DFT results

Q: What does r2SCAN give for Ca2SrZn3 (space group #123)?
A: The phonon-limited resistivity at 300 K is 22.5 μΩ cm.

As measured, BaNi2As2 (I4/mmm) has a resistivity of 70 μΩ cm (in the basal plane, 295 K, four-probe).
Q: What does r2SCAN give for BaNi2As2 (space group P-3m1)?
A: The phonon-limited resistivity at 300 K is 19.2 μΩ cm.

Task: estimate the PBEsol result for AlGa4Sr (space group #191).
Answer: phonon-limited resistivity at 300 K 17.8 μΩ cm

Q: What does PBEsol give for MgPtZn (space group #6)?
A: The phonon-limited resistivity at 300 K is 10.8 μΩ cm.

Task: estimate the r2SCAN result for Rh3Al (space group I4/mmm) (on the lattice of Ag3Al).
Answer: phonon-limited resistivity at 300 K 176.6 μΩ cm

Task: estimate the PBEsol result for BaGe2LaRu2 (space group #99).
Answer: phonon-limited resistivity at 300 K 74.7 μΩ cm

Q: What does r2SCAN give for HfPd3 (space group #221)?
A: The phonon-limited resistivity at 300 K is 13.5 μΩ cm.

Task: estimate the PBEsol result for Al4RuY5 (space group #123).
Answer: phonon-limited resistivity at 300 K 30.9 μΩ cm

Task: estimate the r2SCAN result for B20 ReSi.
Answer: phonon-limited resistivity at 300 K 76.7 μΩ cm

Task: estimate the PBEsol result for AgPt3 (space group #47).
Answer: phonon-limited resistivity at 300 K 13.4 μΩ cm

Task: estimate the PBEsol result for As2CaCu2La (space group #164).
Answer: phonon-limited resistivity at 300 K 49.5 μΩ cm

Task: estimate the PBEsol result for N3Ti2Zr4 (space group #8).
Answer: phonon-limited resistivity at 300 K 117.6 μΩ cm

Q: What does PBEsol give for CaAlIn (space group I4/mmm)?
A: The phonon-limited resistivity at 300 K is 23.1 μΩ cm.

Task: estimate the PBEsol result for N3TiZr2 (space group #71).
Answer: phonon-limited resistivity at 300 K 18.1 μΩ cm

Task: estimate the r2SCAN result for BaPtP (space group P-6m2).
Answer: phonon-limited resistivity at 300 K 45.6 μΩ cm

Q: What does PBEsol give for AlHf4P (space group #97)?
A: The phonon-limited resistivity at 300 K is 32.3 μΩ cm.